Calculated properties

Sr₂ZrSnO₆ (space group Amm2, No. 38) by HSE06@PBE => theoretical bandgap energy 5.45 eV
Al₂AsSb (space group R3m, No. 160) by GW (G0W0@PBE) => theoretical bandgap energy 1.38 eV
ScGaP₂O₈ (space group P4̄, No. 81) by DFT-HSE06 => theoretical bandgap energy 6.86 eV
Cd6S3SeTe2 (space group P3m1), +1.5% uniaxial strain along [11-20] by PBE+D3(BJ) => theoretical bandgap energy 0.00 eV
SbNbO₄ (space group Pnna, No. 52) by DFT-PBE => theoretical bandgap energy 2.57 eV [experimental value: SbNbO4 (Pna21): band gap = 3.1 eV (powder, diffuse reflectance)]
GaBP₂ (space group P3m1, No. 156), +1.6% equibiaxial strain in (0001), other strain components zero by DFT-PBEsol => theoretical bandgap energy 0.39 eV
wurtzite boron nitride by GW (G0W0@PBE) => theoretical bandgap energy 6.82 eV [experimental value: BN (h-BN, P63/mmc): band gap = 6.1 eV]
rock-salt MgSe (space group Fm-3m) by DFT-PBE => theoretical bandgap energy 1.76 eV [experimental value: MgSe (zinc blende, F-43m): band gap = 4.05 eV (300 K)]